First-principles data

Experiment gives Ga2Se3 (Cc) a = 6.66 Å (diffraction structure determination, on the paper's own axes). vdW-DF-cx gives beta-Ga2Se3 (Cc) a lattice constant a of 6.670 Å, a lattice constant b of 11.661 Å, a lattice constant c of 6.657 Å and a cell angle β of 108.75 degrees.

Measurements on YAsO4 (I41/amd) find a volume of 12.40 Å³/atom (diffraction). rev-vdW-DF2 gives zircon-type YAsO₄ (I4₁/amd, no. 141) a volume of 13.2 Å³/atom.

G0W0@HSE06 gives LiH (Fm-3m, no. 225) (on the r2SCAN structure) a computed band gap of 5.57 eV.

In the lab, K2B6O10 (phase not stated) shows a formation enthalpy of -1107.4 kcal/mol (polycrystal, 298 K, solution calorimetry). LAK gives KB₃O₅ (P2₁/c, no. 14) a formation energy of -2.56 eV/atom.

Experimentally, Ca12Al14O33 (I-43d) has a band gap of 7.0 eV (stoichiometric insulating C12A7, approximate). HSE06 gives Ca₁₂Al₁₄O₃₃ (I-4, no. 82) (on the r2SCAN structure) a computed band gap of 3.17 eV.

HSE06 with spin-orbit coupling gives Tl3CuNb2Se12 (P21/c) (on the r2SCAN+rVV10 structure) a computed band gap of 1.62 eV.

Experimentally, Cu2CdSnSe4 (I-42m) has a = 5.831, c = 11.394 Å (stannite, 300 K). r2SCANh gives stannite Cu2CdSnSe4 (I-42m) a lattice constant a of 5.850 Å and a lattice constant c of 11.439 Å.

When CsTbCdSe3 (Cmcm) is measured, the band gap is 2.6 eV (single crystal, (001) face). r2SCAN0 predicts that CsTbCdSe₃ (Cmcm, no. 63) (remark: 4f levels left out) has a computed least direct gap of 4.07 eV.